Calculated properties

PBE gives Co₂NiSi₆ (No. 139) (biaxially strained by -2.4% in the (001) plane) an a-axis length of 3.707 Å, a lattice parameter c of 16.64 Å, a calculated density of 5.012 g/cm^3, a mean nearest-neighbour distance of 2.300 Å, a shortest Ni nearest-neighbour distance of 2.338 Å and a longest Ni–neighbour distance in the first coordination sphere of 2.338 Å.
PET-OMAD-S (machine-learned potential) gives Cs₂Pb₂Cl₅Br (No. 65) an average volume per atom of 36 Å³ per atom.
PBE predicts that hexagonal CsMgCl₃ has an average volume per atom of 30 Å³ per atom.
LDA predicts that Ga4Sb3P (P-43m) has a VRH Poisson's ratio of 0.248, an empirical-model Hv of 5.634 GPa, a polycrystalline longitudinal sound velocity of 4.512 km s⁻¹, an aggregate shear-wave velocity VS of 2.611 km s⁻¹ and a θD from elastic constants of 292.7 K.
PBE+rVV10L gives MoReSe₄ (No. 187) (under an applied pressure of 6 GPa) a computed VBM–CBM gap of 0.0 eV.
PBEsol gives Ni3Sn2Bi2 (C2/m) (-1% biaxial strain in the (010) plane) (remark: doubtful: the k-mesh, or the interpolation on it, may be too coarse) an electronic DOS in a window of about ±0.2 eV centered on the Fermi energy of 0.439 states/eV per atom.
PBE gives Sc₃Co₂Ga₂P₄ (No. 164) an average volume per atom of 17 Å³ per atom.
LAK predicts that WMoO₆ (No. 63) (under biaxial strain of -4.5% in the (001) plane, other dimensions fixed) has a computed VBM–CBM gap of 0.8 eV.
PBEsol gives HfZr₃Si₄O₄ (No. 107) an average volume per atom of 13 Å³ per atom.
LDA gives Sb₂IrCoO₆ (No. 99) a formation energy per atom of -1.1 eV/atom.
PBEsol predicts that HfNbTiN₃ (No. 156) has a computed VBM–CBM gap of 0.0 eV.
SevenNet-l3i5 (machine-learned potential) gives ZnSnGe2O4 (Cm) (remark: doubtful: it includes the strain energy of another functional's geometry) a formation energy per atom of -1.1 eV/atom.
PBEsol predicts that W₄N₃ (No. 139) has a formation energy per atom of -0.1 eV/atom.
r2SCAN predicts that SrAl₂Si₂ (No. 164) has an electronic DOS in a window of about ±0.2 eV centered on the Fermi energy of 0.087 states/eV per atom and a melting temperature of 1284 K. Experiment gives it a melting point of 1293 K (thermal analysis).
LDA gives Na₂PdC₂ (No. 164) (biaxially strained by +2.4% in the (0001) plane) (remark: doubtful) a reciprocal of the direction-averaged inverse hole effective mass of 0.720 mₑ.
LDA predicts that AgTaO3 (R-3c) has an electron effective mass m* of 0.44 mₑ.
CHGNet 0.3.0 (machine-learned potential) gives B2 CoFe (No. 221) (uniaxial ε_[110] = -3%, ε⊥ = 0) a wavenumber of the lowest-lying optical phonon at the Brillouin zone centre (negative if imaginary) of 176.5 cm⁻¹.
PBEsol gives LuGa₂AlO₆ (No. 146) (in the unit cell of ScGa₂AlO₆) an electron effective mass m* of 0.34 mₑ.
PBEsol gives RbHSO₄ (No. 14) a formation energy per atom of -1.7 eV/atom. Experiment gives it a formation enthalpy of -1145 kJ/mol (298 K).
r2SCAN predicts that ZrN (No. 194) (remark: doubtful) has a Fermi velocity averaged over the Fermi surface of 4.653 10⁵ m/s.
PET-OMat-S (machine-learned potential) gives Hf₄S₃Se₃Te₂ (No. 6) (remark: doubtful: it includes the strain energy of another functional's geometry) a formation energy per atom of -1.3 eV/atom.
PBEsol gives Pt₃PdGe₂Si₂ (No. 6) an electronic DOS in a window of about ±0.2 eV centered on the Fermi energy of 0.248 states/eV per atom.
PBE+U gives Cu₇NiO₈ (No. 166) an average volume per atom of 10 Å³ per atom.
revPBE gives alpha-NaS (remark: doubtful: it includes the strain energy of another functional's geometry) a formation energy per atom of -0.8 eV/atom. Experiment gives NaS (P-62m) a formation enthalpy of -397 kJ/mol for Na2S2 (298 K).